Task: estimate the SevenNet-0 (machine-learned potential) result for the (100) facet of monoclinic Ni₂Fe₃ [C2/m] (11.3 Å thin film) (remark: doubtful).
Answer: surface energy 1.32 J/m2

Task: estimate the r2SCAN+rVV10 result for a sheet of Sb4Se3Te3 [P2/m] (2 layers).
Answer: mean distance to the nearest neighbour 2.867 Å, height between the outermost atoms 17.74 Å and mean spacing of the layers 10.17 Å

In experiments on InAs0.5Sb0.5 (alloy, zinc blende, F-43m), the band gap is 0.11 eV (film, 5 K, magneto-infrared transmission).
Task: estimate the HSE result for the (112̄0) facet of CuPt-ordered InAs₀.₅Sb₀.₅ (4.5 Å thin film).
Answer: calculated band gap 1.89 eV

Measurements on ZnSnAs2 (I-42d) find a formation enthalpy of -58.6 kJ/mol, or -0.152 eV/atom.
Task: estimate the rSCAN result for chalcopyrite zinc tin arsenide [I4̄2d] (remark: doubtful: it includes the strain energy of another functional's geometry).
Answer: formation energy -0.27 eV/atom

Task: estimate the HSE06@PBE result for the (112̄0) facet of trigonal ordered Sn₀.₂₅Si₀.₇₅C [P3m1] (8.0 Å thin film).
Answer: ionization energy 5.45 eV

Task: estimate the GGA-PBE result for tetragonal Bi₂Pt₂GdLa [P4̄m2].
Answer: highest zone-centre vibration of the computed cell 143.2 cm⁻¹, largest spin moment on one atom 6.956 μB and energy of mixing from GdPtBi and LaPtBi in the F-43m structure 6.020 meV/atom

Task: estimate the MACE-MPA-0 (machine-learned potential) result for hexagonal CdAg₃ [P6₃/mmc].
Answer: volume 18.7 Å³/atom

Task: estimate the r²SCAN result for monoclinic Nb₂Ta₂AsP₃ [Cm].
Answer: formation energy -0.97 eV/atom

Q: What does PBE+D3(BJ) give for Ge substituting for Ga (site 1 of 2) in GaSe [P-6m2] (25% Ge)?
A: The lattice constant a is 3.824 Å, the lattice constant c is 15.94 Å, the mean distance from the doped site to its 4 nearest neighbours is 2.538 Å and the change in volume per atom is 3.255 %.

Task: estimate the GGA-PBEsol result for the (010) facet of orthorhombic Ti₂NbHf₂C₅ [Imm2] (8.9 Å thin film).
Answer: work function 4.05 eV

Q: What does GGA-PBEsol give for rhombohedral GaAlIn₂O₆ [R3]?
A: The mean electron effective mass is 0.23 m_e.

Q: What does GGA-PBEsol give for tetragonal IrLaGe₃ [I4mm]?
A: The density of states within about 0.4 eV of the Fermi level is 0.315 states/eV per atom.

Task: estimate the rev-vdW-DF2 result for a free-standing 2D crystal of rhombohedral Bi₂S₃ (bismuth sulfide) [R3̄m] (2-layer slab).
Answer: cleavage energy 0.30 J/m2

Q: What does GGA-PBEsol give for Sc3AlN4 [C2/m]?
A: The shortest distance between two atoms is 2.119 Å.

Q: What does r²SCAN give for Pb substituting for Al (6-fold site) in Al4SnO8 [C2/m] (12.5% Pb) (remark: doubtful)?
A: The net spin moment of the cell is 0.500 μB and the largest spin moment on one atom is 0.074 μB.

Q: What does WC give for a neutral Sr self-interstitial in trigonal Ti₂HfSrBa₂O₉ [P3m1] (30-atom cell, chemical potentials of the pure elements) (remark: doubtful: it includes the strain energy of another functional's geometry)?
A: The formation energy is 3.82 eV.

Q: What does MACE-MPA-0 (machine-learned potential) give for the (001) facet of CrB-type molybdenum monoboride (7.7 Å thin film)?
A: The surface energy is 3.37 J/m2.

Task: estimate the EAM (force field) result for tetragonal NiCo₄Fe₅ [P4/mmm].
Answer: lowest optical phonon at the zone centre (negative if imaginary) 88.08 cm⁻¹

Q: What does rev-vdW-DF2 give for a Br dopant on a Te site in alpha-molybdenum ditelluride (site fraction 1/16)?
A: The lattice constant a is 3.516 Å, the lattice constant c is 14.10 Å, the mean distance from the doped site to its 3 nearest neighbours is 2.610 Å and the change in volume per atom is -0.634 %.

Task: estimate the GGA-PBEsol result for the (100) facet of orthorhombic SrBr₂ (strontium bromide) [Pnma] (5.8 Å thin film).
Answer: ionization energy 7.22 eV

Q: What does r²SCAN give for monoclinic PbSnSi₂O₈ [Pm]?
A: The lattice constant a is 4.446 Å, the lattice constant b is 2.989 Å, the lattice constant c is 9.307 Å, the density is 6.848 g/cm³, the mean distance to the nearest neighbour is 1.871 Å and the mean distance from Pb to its 6 nearest neighbours is 2.129 Å.

Q: What does PET-MAD-S 1.6 (machine-learned potential) give for a neutral Ga-on-Y antisite defect in hexagonal Ga₂Y [P6/mmm] (Ga-rich environment, 24 atoms per supercell)?
A: The formation energy is 1.10 eV.

Task: estimate the r²SCAN result for a neutral missing La atom in tetragonal Ga₃CuLa [I4mm] (25-atom cell, chemical potentials of the pure elements).
Answer: formation energy 4.34 eV

Task: estimate the DFT-LDA result for the (100) surface of Ag2HgSiTe4 [I-42m] (12.4 Å film).
Answer: ionization energy 5.56 eV

Q: What does r2SCAN+D3(BJ) give for monoclinic ordered GaTe₀.₇₅S₀.₂₅ [Cm] (remark: doubtful)?
A: The mean electron effective mass is 0.25 m_e.

Task: estimate the GGA-PBEsol result for a sheet of MoSe2.
Answer: ionization energy 5.36 eV

Task: estimate the GGA-PBE result for orthorhombic ZrHfSi₂O₈ [C222].
Answer: lattice constant a 5.307 Å, lattice constant b 9.904 Å, lattice constant c 5.307 Å, density 5.404 g/cm³, mean distance to the nearest neighbour 1.844 Å and mean distance from Si to its 6 nearest neighbours 1.850 Å

Q: What does PET-MAD-S 1.6 (machine-learned potential) give for the (010) facet of monoclinic W₃Ge₂Si₄ [C2/m] (9.2 Å thin film)?
A: The surface energy is 1.96 J/m2.

Task: estimate the r²SCAN result for orthorhombic TiSiO₄ (titanium orthosilicate) [Cmmm].
Answer: highest zone-centre vibration of the computed cell 874.4 cm⁻¹

Task: estimate the r²SCAN result for rhombohedral Al₃CuNiPt [R3m].
Answer: formation energy -0.35 eV/atom

Q: What does GGA-PBE give for trigonal Al₃IrCo₂ [P3̄m1]?
A: The volume is 12.3 Å³/atom.

Task: estimate the DFT-LDA result for the (110) surface of zinc-blende NbN [F-43m] (8.4 Å film) (remark: doubtful: it includes the strain energy of another functional's geometry).
Answer: surface energy 1.56 J/m2